First-principles data

formula	space group	measured	functional	result
Ta4TiPt3	Cmmm	-	PBEsol	atomic volume 16.2 A^3/atom
trigonal SrZn$_2$Sb$_2$	P$\bar{3}$m1	volume = 27.06 Å³/atom (diffraction)	r2SCAN	atomic volume 27.3 A^3/atom
monoclinic InAlTeSe$_2$	Cm	-	r²SCAN+D3(BJ)	lowest q = 0 optical phonon frequency ν$_{opt}$ (minus sign if imaginary) 30.16 cm^-1
tetragonal MgLa$_2$CoC	P4/mmm	-	HSE06	density of electronic states g(E) within roughly 0.2 eV on either side of the Fermi level 0.509 states/eV per atom; Voigt–Reuss–Hill shear modulus 37.38 GPa; Hill-averaged Young's modulus 96.83 GPa; elastic constant C$_{11}$ 145.0 GPa; elastic constant C$_{12}$ 29.11 GPa; elastic constant C$_{13}$ 33.18 GPa
Ba4PtLi	C2/m	-	r²SCAN+rVV10	density of electronic states g(E) within roughly 0.2 eV on either side of the Fermi level 0.843 states/eV per atom
orthorhombic SrMnIrAs$_2$	F222	-	r2SCAN	total magnetic moment per atom 0.00 μ_B/atom
orthorhombic HfAl$_2$Ta$_6$C$_6$	Immm	-	r2SCAN	ρ$_{calc}$ 12.01 g cm⁻³; ⟨d$_{NN}$⟩ 2.144 Å; cell length a 4.355 Å; b 9.297 Å; unit cell dimension c 9.497 Å; average distance from the Al site to its 4 nearest neighbors 2.172 Å
monoclinic Fr$_3$CuAg$_2$Bi$_2$	C2/m	-	PET-MAD-S 1.6 (machine-learned potential)	atomic volume 39.2 A^3/atom